Calculated properties

PBEsol run on MnRu2Zn [R-3m] finished: volume = 13 Å³ per atom
LDA run on monoclinic Cs2Ag3I2Br3 [C2/m] finished: volume = 31 Å³ per atom
PET-OMat-S (machine-learned potential) run on tetragonal Sc8Fe3RuPd4 [I4/mmm], ε_[001] = +0.5%, uniaxial finished: volume = 17 Å³ per atom
PBEsol run on hexagonal SrAgSb [P-6m2] finished: volume = 28 Å³ per atom; vs expt.: SrAgSb (P63/mmc): volume = 27.93 Å³/atom (diffraction)
N12-SX run on BaHgAsF [P4/nmm], at 4.5 GPa finished: volume = 22 Å³ per atom
HSEsol run on tetragonal NaZnAsO4 [I-4] finished: volume = 14 Å³ per atom
r2SCAN run on tetragonal Ca2LaInSi [I4mm], -1.5% biaxial strain parallel to (001) finished: volume = 29 Å³ per atom
r²SCAN+D3(BJ)-ATM run on V4ZnC2As [P-6m2], -0.75% uniaxial strain along [11-20] finished: volume = 12 Å³ per atom
CHGNet 0.3.0 (machine-learned potential) run on triclinic Ti2VTe4 [P-1] finished: volume = 24 Å³ per atom
r2SCAN run on tetragonal BaVSe2H [P4/mmm] (remark: not the ground state) finished: volume = 21 Å³ per atom
r2SCAN run on half-Heusler TiNiPb [F-43m] finished: volume = 18 Å³ per atom
PBEsol run on tetragonal Sc5Ag4Al [P4/mmm] finished: volume = 19 Å³ per atom